Calculated properties

According to PET-OMat-S (machine-learned potential), tetragonal YScO2S in P4mm, tetragonal has an average volume per atom of 17 Å^3/atom.
At the hybrid DFT (HSE06) level, Cs2Pd2PtSe4 in Fmmm (+1.5% biaxial strain in the (010) plane) shows a theoretical band gap of 1.8 eV.
At the PET-OMAD-S+D3(BJ) (machine-learned potential) level, rhombohedral SrTiO3 in R-3c, rhombohedral shows an average volume per atom of 12 Å^3/atom. Experiment gives SrTiO3 (Pm-3m) a volume of 11.91 Å³/atom (diffraction).
At the DFT-PBEsol level, monoclinic Ga2BNP2 in Cm, monoclinic shows an E_form of -0.3 eV per atom.
According to DFT-PBEsol, tetragonal Ti4Ni4In2BiSb in I-4, tetragonal (-1.5% biaxial strain in the (001) plane) has an E_strain of 6.279 meV per atom and a direction-averaged in-plane stress σ_ip (positive for tension) of -3.990 GPa.
According to DFT (r2SCAN), orthorhombic RbKAgTiOF5 in Imm2, orthorhombic (remark: without LO-TO splitting) has a highest optical phonon frequency at Γ of 868 cm-1.
According to DD-RSH-CAM, ZnHfSiO5 in C2/c has a theoretical band gap of 7.5 eV.
According to DFT (r2SCAN), orthorhombic NaSe in Cmce, orthorhombic (remark: doubtful: it relaxed to a cell whose proportions differ from the given one's by over 8%) has a lowest zone-center optical phonon frequency (negative if imaginary) of 42.95 cm-1, a relative permittivity ε_r (electronic contribution, averaged over directions) of 4.894 and a zero-frequency electronic refractive index (directional average) of 2.212.